First-principles data

At the r2SCAN level, fluorite-type PtSn2 shows a minimum over directions of the r2SCAN phonon-limited resistivity ρ at 300 K of 11.71 micro-ohm cm, a ρ_max/ρ_min over crystal directions in r2SCAN of 1, a r2SCAN electron-phonon resistivity at 77 K in the Ziman approximation of 2.45 micro-ohm cm, a temperature coefficient of resistivity (TCR) due to electron-phonon scattering at 300 K, calculated with r2SCAN of 0.34 % per K, a r2SCAN Drude scattering time τ at 300 K of 12.0 fs and a r2SCAN plasma frequency of 5.90 eV.
At the r2SCAN level, hexagonal NbBeB (P63/mmc) shows a minimum over directions of the r2SCAN phonon-limited resistivity ρ at 300 K of 10.89 micro-ohm cm, a ρ_max/ρ_min over crystal directions in r2SCAN of 1.04, a r2SCAN electron-phonon resistivity at 77 K in the Ziman approximation of 0.76 micro-ohm cm, a temperature coefficient of resistivity (TCR) due to electron-phonon scattering at 300 K of 0.48 % per K, a r2SCAN Drude scattering time τ at 300 K of 51.1 fs and a r2SCAN plasma frequency of 2.93 eV.
According to r2SCAN, tetragonal Ta5As4 (I4/m) has a minimum over directions of the r2SCAN phonon-limited resistivity ρ at 300 K of 29.04 micro-ohm cm, a ρ_max/ρ_min over crystal directions in r2SCAN of 2.41, a r2SCAN electron-phonon resistivity at 77 K in the Ziman approximation of 7.32 micro-ohm cm, a temperature coefficient of resistivity (TCR) due to electron-phonon scattering at 300 K, calculated with r2SCAN of 0.363 % per K, a r2SCAN Drude scattering time τ at 300 K of 15.0 fs and a r2SCAN plasma frequency of 2.62 eV.
At the r2SCAN level, tetragonal Nb3Os (P4/mmm) shows a minimum over directions of the r2SCAN phonon-limited resistivity ρ at 300 K of 6.37 micro-ohm cm, a ρ_max/ρ_min over crystal directions in r2SCAN of 1.21, an electron-phonon resistivity at 77 K in the Ziman approximation of 0.80 micro-ohm cm, a temperature coefficient of resistivity (TCR) due to electron-phonon scattering at 300 K, calculated with r2SCAN of 0.38 % per K, a r2SCAN Drude scattering time τ at 300 K of 18.4 fs and a r2SCAN plasma frequency of 6.28 eV.
According to r2SCAN, tetragonal CsCaPd2H4 (P4/mmm) has a minimum over directions of the r2SCAN phonon-limited resistivity ρ at 300 K of 5.01 micro-ohm cm, a ρ_max/ρ_min over crystal directions in r2SCAN of 9.16, a r2SCAN electron-phonon resistivity at 77 K in the Ziman approximation of 0.56 micro-ohm cm, a temperature coefficient of resistivity (TCR) due to electron-phonon scattering at 300 K of 0.71 % per K, a r2SCAN Drude scattering time τ at 300 K of 26.6 fs and a r2SCAN plasma frequency of 5.08 eV.
At the r2SCAN level, tetragonal NaCu2P2 (I4/mmm) shows a minimum over directions of the r2SCAN phonon-limited resistivity ρ at 300 K of 8.65 micro-ohm cm, a ρ_max/ρ_min over crystal directions in r2SCAN of 1.38, a r2SCAN electron-phonon resistivity at 77 K in the Ziman approximation of 1.45 micro-ohm cm, a temperature coefficient of resistivity (TCR) due to electron-phonon scattering at 300 K, calculated with r2SCAN of 0.38 % per K, a r2SCAN Drude scattering time τ at 300 K of 21.2 fs and a r2SCAN plasma frequency of 4.66 eV.
According to r2SCAN, B2 TiFe has a minimum over directions of the r2SCAN phonon-limited resistivity ρ at 300 K of 6.61 micro-ohm cm, a ρ_max/ρ_min over crystal directions in r2SCAN of 1, a r2SCAN electron-phonon resistivity at 77 K in the Ziman approximation of 0.54 micro-ohm cm, a temperature coefficient of resistivity (TCR) due to electron-phonon scattering at 300 K, calculated with r2SCAN of 0.41 % per K, a r2SCAN Drude scattering time τ at 300 K of 53.7 fs and a r2SCAN plasma frequency of 3.71 eV.
At the r2SCAN level, fluorite-type LaH2 shows a minimum over directions of the r2SCAN phonon-limited resistivity ρ at 300 K of 21.12 micro-ohm cm, a ρ_max/ρ_min over crystal directions in r2SCAN of 1, a r2SCAN electron-phonon resistivity at 77 K in the Ziman approximation of 3.68 micro-ohm cm, a temperature coefficient of resistivity (TCR) due to electron-phonon scattering at 300 K, calculated with r2SCAN of 0.39 % per K, a r2SCAN Drude scattering time τ at 300 K of 14.7 fs and a r2SCAN plasma frequency of 3.97 eV. Experimentally, LaH2 (Fm-3m) has a plasma energy of 3.88 eV (film, ellipsometry).
At the r2SCAN level, tetragonal Pd4Cu3In (I4/mmm) shows a minimum over directions of the r2SCAN phonon-limited resistivity ρ at 300 K of 3.69 micro-ohm cm.
At the r2SCAN level, SrRhH3 (Pm-3m) shows a minimum over directions of the r2SCAN phonon-limited resistivity ρ at 300 K of 2.67 micro-ohm cm, a ρ_max/ρ_min over crystal directions in r2SCAN of 1, a r2SCAN electron-phonon resistivity at 77 K in the Ziman approximation of 0.14 micro-ohm cm, a temperature coefficient of resistivity (TCR) due to electron-phonon scattering at 300 K, calculated with r2SCAN of 0.852 % per K, a r2SCAN Drude scattering time τ at 300 K of 49.7 fs and a r2SCAN plasma frequency of 6.07 eV.
At the r2SCAN level, cubic ThPo (Pm-3m) shows a minimum over directions of the r2SCAN phonon-limited resistivity ρ at 300 K of 9.95 micro-ohm cm, a ρ_max/ρ_min over crystal directions in r2SCAN of 1, a r2SCAN electron-phonon resistivity at 77 K in the Ziman approximation of 2.08 micro-ohm cm, a temperature coefficient of resistivity (TCR) due to electron-phonon scattering at 300 K, calculated with r2SCAN of 0.34 % per K, a τ_Drude(300 K) of 29.9 fs and a r2SCAN plasma frequency of 4.06 eV.
At the r2SCAN level, cubic ScHfOs2 (Fm-3m) shows a minimum over directions of the r2SCAN phonon-limited resistivity ρ at 300 K of 5.69 micro-ohm cm, a ρ_max/ρ_min over crystal directions in r2SCAN of 1, a r2SCAN electron-phonon resistivity at 77 K in the Ziman approximation of 0.88 micro-ohm cm, a temperature coefficient of resistivity (TCR) due to electron-phonon scattering at 300 K, calculated with r2SCAN of 0.364 % per K, a r2SCAN Drude scattering time τ at 300 K of 20.9 fs and a r2SCAN plasma frequency of 6.41 eV.
According to r2SCAN, tetragonal ThCo2B2 (I4/mmm) has a minimum over directions of the r2SCAN phonon-limited resistivity ρ at 300 K of 7.27 micro-ohm cm, a ρ_max/ρ_min over crystal directions in r2SCAN of 3.01, a r2SCAN electron-phonon resistivity at 77 K in the Ziman approximation of 1.89 micro-ohm cm, a temperature coefficient of resistivity (TCR) due to electron-phonon scattering at 300 K, calculated with r2SCAN of 0.399 % per K, a r2SCAN Drude scattering time τ at 300 K of 20.0 fs and a r2SCAN plasma frequency of 4.32 eV.
According to r2SCAN, trigonal Sc2PCl2 (P-3m1) has a minimum over directions of the r2SCAN phonon-limited resistivity ρ at 300 K of 18.14 micro-ohm cm, a ρ_max/ρ_min over crystal directions in r2SCAN of 107.88, a r2SCAN electron-phonon resistivity at 77 K in the Ziman approximation of 2.85 micro-ohm cm, a temperature coefficient of resistivity (TCR) due to electron-phonon scattering at 300 K, calculated with r2SCAN of 0.391 % per K, a r2SCAN Drude scattering time τ at 300 K of 16.2 fs and a r2SCAN plasma frequency of 3.34 eV.
According to r2SCAN, orthorhombic Zr2Zn3Ga3 (Fmmm) has a minimum over directions of the r2SCAN phonon-limited resistivity ρ at 300 K of 9.86 micro-ohm cm, a ρ_max/ρ_min over crystal directions in r2SCAN of 1.19, a r2SCAN electron-phonon resistivity at 77 K in the Ziman approximation of 1.56 micro-ohm cm, a temperature coefficient of resistivity (TCR) due to electron-phonon scattering at 300 K, calculated with r2SCAN of 0.365 % per K, a r2SCAN Drude scattering time τ at 300 K of 17.0 fs and a r2SCAN plasma frequency of 5.22 eV.
At the r2SCAN level, tetragonal LaNi2B2C (I4/mmm) shows a minimum over directions of the r2SCAN phonon-limited resistivity ρ at 300 K of 14.64 micro-ohm cm, a ρ_max/ρ_min over crystal directions in r2SCAN of 1.68, a r2SCAN electron-phonon resistivity at 77 K in the Ziman approximation of 2.05 micro-ohm cm, a temperature coefficient of resistivity (TCR) due to electron-phonon scattering at 300 K, calculated with r2SCAN of 0.411 % per K, a r2SCAN Drude scattering time τ at 300 K of 13.8 fs and a r2SCAN plasma frequency of 4.58 eV.
According to r2SCAN, Zr2CS MAX phase (P63/mmc) has a minimum over directions of the r2SCAN phonon-limited resistivity ρ at 300 K of 13.42 micro-ohm cm, a ρ_max/ρ_min over crystal directions in r2SCAN of 2.02, a r2SCAN electron-phonon resistivity at 77 K in the Ziman approximation of 1.32 micro-ohm cm, a temperature coefficient of resistivity (TCR) due to electron-phonon scattering at 300 K, calculated with r2SCAN of 0.435 % per K, a r2SCAN Drude scattering time τ at 300 K of 28.5 fs and a r2SCAN plasma frequency of 3.26 eV.
At the r2SCAN level, hexagonal ThBeSi (P63/mmc) shows a minimum over directions of the r2SCAN phonon-limited resistivity ρ at 300 K of 10.82 micro-ohm cm, a ρ_max/ρ_min over crystal directions in r2SCAN of 1.42, a r2SCAN electron-phonon resistivity at 77 K in the Ziman approximation of 1.41 micro-ohm cm, a temperature coefficient of resistivity (TCR) due to electron-phonon scattering at 300 K, calculated with r2SCAN of 0.41 % per K, a τ_Drude(300 K) of 40.1 fs and a r2SCAN plasma frequency of 3.19 eV.
According to r2SCAN, cubic NiAl2 (Fm-3m) has a minimum over directions of the r2SCAN phonon-limited resistivity ρ at 300 K of 5.48 micro-ohm cm, a ρ_max/ρ_min over crystal directions in r2SCAN of 1, an electron-phonon resistivity at 77 K in the Ziman approximation of 0.56 micro-ohm cm, a temperature coefficient of resistivity (TCR) due to electron-phonon scattering at 300 K, calculated with r2SCAN of 0.39 % per K, a r2SCAN Drude scattering time τ at 300 K of 13.6 fs and a r2SCAN plasma frequency of 8.09 eV.
At the r2SCAN level, cubic Ni3Si (Pm-3m) shows a minimum over directions of the r2SCAN phonon-limited resistivity ρ at 300 K of 36.36 micro-ohm cm, a ρ_max/ρ_min over crystal directions in r2SCAN of 1, a r2SCAN electron-phonon resistivity at 77 K in the Ziman approximation of 5.07 micro-ohm cm, a temperature coefficient of resistivity (TCR) due to electron-phonon scattering at 300 K, calculated with r2SCAN of 0.37 % per K, a r2SCAN Drude scattering time τ at 300 K of 34.7 fs and a r2SCAN plasma frequency of 1.97 eV.
According to r2SCAN, HfSiSe (P4/nmm) has a minimum over directions of the r2SCAN phonon-limited resistivity ρ at 300 K of 10.27 micro-ohm cm, a ρ_max/ρ_min over crystal directions in r2SCAN of 10.77, a r2SCAN electron-phonon resistivity at 77 K in the Ziman approximation of 1.94 micro-ohm cm, a temperature coefficient of resistivity (TCR) due to electron-phonon scattering at 300 K, calculated with r2SCAN of 0.394 % per K, a r2SCAN Drude scattering time τ at 300 K of 26.9 fs and a r2SCAN plasma frequency of 3.51 eV.
At the r2SCAN level, tetragonal CeIrPN (P4/nmm) shows a minimum over directions of the r2SCAN phonon-limited resistivity ρ at 300 K of 34.33 micro-ohm cm, a ρ_max/ρ_min over crystal directions in r2SCAN of 9.57, a r2SCAN electron-phonon resistivity at 77 K in the Ziman approximation of 6.37 micro-ohm cm, a temperature coefficient of resistivity (TCR) due to electron-phonon scattering at 300 K, calculated with r2SCAN of 0.39 % per K, a r2SCAN Drude scattering time τ at 300 K of 16.3 fs and a r2SCAN plasma frequency of 2.47 eV.
At the r2SCAN level, Th3CoBe2Al3 (P-62m) shows a minimum over directions of the r2SCAN phonon-limited resistivity ρ at 300 K of 66.47 micro-ohm cm, a ρ_max/ρ_min over crystal directions in r2SCAN of 1.63, a r2SCAN electron-phonon resistivity at 77 K in the Ziman approximation of 15.46 micro-ohm cm, a temperature coefficient of resistivity (TCR) due to electron-phonon scattering at 300 K of 0.37 % per K, a r2SCAN Drude scattering time τ at 300 K of 6.8 fs and a r2SCAN plasma frequency of 2.84 eV.
According to r2SCAN, Nb2GaSb3 (P-4m2) has a minimum over directions of the r2SCAN phonon-limited resistivity ρ at 300 K of 47.18 micro-ohm cm, a ρ_max/ρ_min over crystal directions in r2SCAN of 1.79, a r2SCAN electron-phonon resistivity at 77 K in the Ziman approximation of 8.22 micro-ohm cm, a temperature coefficient of resistivity (TCR) due to electron-phonon scattering at 300 K, calculated with r2SCAN of 0.365 % per K, a r2SCAN Drude scattering time τ at 300 K of 26.4 fs and a r2SCAN plasma frequency of 1.83 eV.
According to r2SCAN, tetragonal BaZnIn3 (I4mm) has a minimum over directions of the r2SCAN phonon-limited resistivity ρ at 300 K of 16.89 micro-ohm cm, a ρ_max/ρ_min over crystal directions in r2SCAN of 1.79, a r2SCAN electron-phonon resistivity at 77 K in the Ziman approximation of 4.16 micro-ohm cm, a temperature coefficient of resistivity (TCR) due to electron-phonon scattering at 300 K, calculated with r2SCAN of 0.344 % per K, a r2SCAN Drude scattering time τ at 300 K of 9.7 fs and a r2SCAN plasma frequency of 5.04 eV.
At the r2SCAN level, tetragonal Pd5InP (P4/mmm) shows a minimum over directions of the r2SCAN phonon-limited resistivity ρ at 300 K of 9.47 micro-ohm cm.
At the r2SCAN level, tetragonal Sc3As2S (I4/mmm) shows a minimum over directions of the r2SCAN phonon-limited resistivity ρ at 300 K of 17.29 micro-ohm cm, a ρ_max/ρ_min over crystal directions in r2SCAN of 1.14, a r2SCAN electron-phonon resistivity at 77 K in the Ziman approximation of 2.13 micro-ohm cm, a temperature coefficient of resistivity (TCR) due to electron-phonon scattering at 300 K, calculated with r2SCAN of 0.382 % per K, a r2SCAN Drude scattering time τ at 300 K of 14.9 fs and a r2SCAN plasma frequency of 4.17 eV.
At the r2SCAN level, HoNiP2 (I-4m2) shows a minimum over directions of the r2SCAN phonon-limited resistivity ρ at 300 K of 19.66 micro-ohm cm.
At the r2SCAN level, tetragonal CsRhGe (P4/nmm) shows a minimum over directions of the r2SCAN phonon-limited resistivity ρ at 300 K of 49.55 micro-ohm cm, a ρ_max/ρ_min over crystal directions in r2SCAN of 8.82, a r2SCAN electron-phonon resistivity at 77 K in the Ziman approximation of 14.18 micro-ohm cm, a temperature coefficient of resistivity (TCR) due to electron-phonon scattering at 300 K, calculated with r2SCAN of 0.347 % per K, a r2SCAN Drude scattering time τ at 300 K of 22.2 fs and a r2SCAN plasma frequency of 1.77 eV.
According to r2SCAN, orthorhombic Y2AlSi2 (Immm) has a minimum over directions of the r2SCAN phonon-limited resistivity ρ at 300 K of 16.73 micro-ohm cm, a ρ_max/ρ_min over crystal directions in r2SCAN of 2.43, a r2SCAN electron-phonon resistivity at 77 K in the Ziman approximation of 2.74 micro-ohm cm, a temperature coefficient of resistivity (TCR) due to electron-phonon scattering at 300 K, calculated with r2SCAN of 0.392 % per K, a r2SCAN Drude scattering time τ at 300 K of 11.7 fs and a r2SCAN plasma frequency of 4.03 eV.
At the r2SCAN level, cubic LiMgPtSn (F-43m) shows a minimum over directions of the r2SCAN phonon-limited resistivity ρ at 300 K of 8.95 micro-ohm cm, a ρ_max/ρ_min over crystal directions in r2SCAN of 1, a r2SCAN electron-phonon resistivity at 77 K in the Ziman approximation of 1.65 micro-ohm cm, a temperature coefficient of resistivity (TCR) due to electron-phonon scattering at 300 K, calculated with r2SCAN of 0.36 % per K, a τ_Drude(300 K) of 12.4 fs and a r2SCAN plasma frequency of 6.64 eV.
According to r2SCAN, rhombohedral Li2Ag3 (R-3m) has a minimum over directions of the r2SCAN phonon-limited resistivity ρ at 300 K of 4.19 micro-ohm cm, a ρ_max/ρ_min over crystal directions in r2SCAN of 2.53, a r2SCAN electron-phonon resistivity at 77 K in the Ziman approximation of 0.87 micro-ohm cm, a temperature coefficient of resistivity (TCR) due to electron-phonon scattering at 300 K, calculated with r2SCAN of 0.368 % per K, a r2SCAN Drude scattering time τ at 300 K of 15.4 fs and a r2SCAN plasma frequency of 7.78 eV.